DFT-PBE gives Hf₄Ni₄Si₇ (I4/mmm) a net magnetization of 0.00 μB/atom. DFT-PBEsol gives zirconium oxide sulfide (P-4m2) a lowest optical phonon frequency at Γ (imaginary shown as negative) of 40.81 cm-1, a one-third of the trace of the high-frequency dielectric tensor of 7.338 and an isotropically averaged refractive index n(λ → ∞) of 2.709. PET-OMAD-S (machine-learned potential) gives SnSi₅Ge₆ (P-4m2) ([110], [001] shear strain component = +1.12%) an energy relative to the unstrained structure of 0.374 meV atom⁻¹ and a τ of 0.499 GPa. r2SCANh gives GeCSe₄ (Cc) a computed lowest direct band-gap energy E_dir of 2.024 eV. SevenNet-0 (machine-learned potential) predicts that NaAg4P2 (R-3m) has a C44 of 13.33 GPa. DFT-HSE06 gives KCuH₂O₂ (C2) (at 2.5 GPa) a computed lowest direct band-gap energy E_dir of 4.692 eV. PBE+D3(BJ) gives Ag₄FCl₃ (P4/mmm) (under biaxial strain of +0.5% in the (110) plane) an average electron effective mass of 0.29 m₀. MACE-MPA-0 (machine-learned potential) predicts that LiBSe₂ (P3m1) (under biaxial strain of -1.5% in the (0001) plane) (remark: without LO-TO splitting) has an ω_max(Γ) of 657 cm-1. DFT-r2SCAN predicts that PdPt₃Ge₄ (Pm) has an average DOS within approximately ±0.2 eV of the Fermi level of 0.255 states/eV per atom. Experiment gives Si3N4 (P63/m) a bulk modulus of 259 GPa (single crystal, from elastic constants measured by Brillouin scattering). rev-vdW-DF2 gives willemite-II trisilicon tetranitride a B0 of 247 GPa. Measurements on unstrained NiCl2 (R-3m) find an ordered moment of 2.11 μB (for Ni). DFT (LDA) gives CdCl2-type nickel dichloride (under biaxial strain of +2% in the (0001) plane) a largest on-site spin moment of 1.413 Bohr magnetons, an energy relative to the unstrained structure of 5.920 meV atom⁻¹ and a mean biaxial stress (tension positive) of 2.597 GPa. PBE+D3(BJ) predicts that TaVSe5 (Pm) (+1% biaxial strain in the (001) plane) (remark: doubtful: the gap is so narrow that the bands may be inverted) has an average electron effective mass of 1.59 m₀. DFT-r2SCAN gives Zr₂MoRu₃Si₃ (Amm2) ([100] axis strained uniaxially by +1%) an a of 3.758 Å, a b-axis lattice constant of 10.93 Å, a cell length c of 6.676 Å, a crystallographic density Dx of 8.062 g/cm^3, a mean nearest-neighbour distance of 2.528 Å and a minimum first-shell coordination distance d_min of Si of 2.401 Å. WC predicts that NaLuTi2O6 (Amm2) (at 2.5 GPa) has a computed lowest direct band-gap energy E_dir of 2.800 eV. PET-OMat-S (machine-learned potential) predicts that zinc tin nitride (P3m1) has an average volume per atom of 14.0 Å3/atom. DFT (LDA) gives NaLi₂CuTiSe₄ (P-42m) (remark: doubtful) a hole conductivity effective mass (directional harmonic mean) of 1.461 m₀. PBE+D3(BJ) predicts that α-Bi₂SeO₅ has a longest Se bond length in the first coordination shell of 1.748 Å. DFT-PBEsol predicts that SnGe₂SeTe₂ (P3m1) (under biaxial strain of -0.75% in the (0001) plane) has an a of 4.140 Å, a cell length c of 10.51 Å, a crystallographic density Dx of 6.370 g/cm^3, a mean nearest-neighbour distance of 2.831 Å, a minimum first-shell coordination distance d_min of Te of 2.830 Å and a longest Te bond length in the first coordination shell of 3.092 Å. Measurements on MgLa2TiO6 (P21/c) at ambient pressure find a volume of 12.10 Å³/atom (diffraction). DFT-PBE predicts that MgLa2TiO6 (P21/c) (at 12 GPa) has an average volume per atom of 11.7 Å3/atom. Experimentally, HfO2 (monoclinic, P21/c) has a smallest direct gap of 5.61 eV (powder, 300 K, diffuse reflectance). GW (G0W0@PBE) gives hafnium dioxide (P4₂/nmc) a computed lowest direct band-gap energy E_dir of 6.386 eV. DFT-PBEsol predicts that W₃GeO₈ (Pmmm) has an average volume per atom of 10.8 Å3/atom. LDA (VWN) predicts that AgIn (C2/m) (under biaxial strain of -1.5% in the (001) plane) has an average DOS within approximately ±0.2 eV of the Fermi level of 0.299 states/eV per atom and a Fermi velocity averaged over the Fermi surface of 12.23 10⁵ m/s. DFT-r2SCAN gives Ba₂BiVO₆ (Pm) a net magnetization of 0.06 μB/atom. rSCAN predicts that ordered Zr₀.₂₅Ti₀.₇₅Si (Pm) ([001], [010] shear strain component = +1.5%) has a computed bandgap of 0.00 eV. rev-vdW-DF2 predicts that WZrS₃Se (P3m1) (at 2 GPa) has a relative volume variation of -4.439 %. PBE+D3(BJ) gives ZrWSe₂S₂ (P3m1) a formation energy from the elements of -0.96 eV/atom. SCAN predicts that Fe₄GaAlB₄ (Cmmm) (spin polarization neglected) (remark: doubtful: it includes the strain energy of another functional's geometry) has an E − EFM (reference started ferromagnetic) of 341.1 meV per Fe atom. DFT-PBEsol predicts that TiWO₅ (Pm) (at 5 GPa) has an a of 6.076 Å, a b-axis lattice constant of 3.684 Å, a cell length c of 7.206 Å, a crystallographic density Dx of 6.424 g/cm^3, a mean nearest-neighbour distance of 1.854 Å and a minimum first-shell coordination distance d_min of W of 1.777 Å. PBE+U predicts that LiNiHf2F11 (C2/m) has a largest on-site spin moment of 1.860 Bohr magnetons. DFT-r2SCAN gives CsMnTlF6 (Imma) a largest on-site spin moment of 4.520 Bohr magnetons. DFT (LDA) predicts that FeNbAs₂Cl₂ (P-6m2) (under biaxial strain of +2% in the (0001) plane) has an average DOS within approximately ±0.2 eV of the Fermi level of 0.597 states/eV per atom, a spin polarization near the Fermi level of 20.96 % and a largest on-site spin moment of 0.445 Bohr magnetons. DFT-r2SCAN predicts that Nb6AlSiC4 (P-6m2) (+4.5% shear strain between [11-20] and [1-100]) has an average DOS within approximately ±0.4 eV of the Fermi level of 0.357 states/eV per atom, an energy relative to the unstrained structure of 9.900 meV atom⁻¹ and a τ of 5.318 GPa.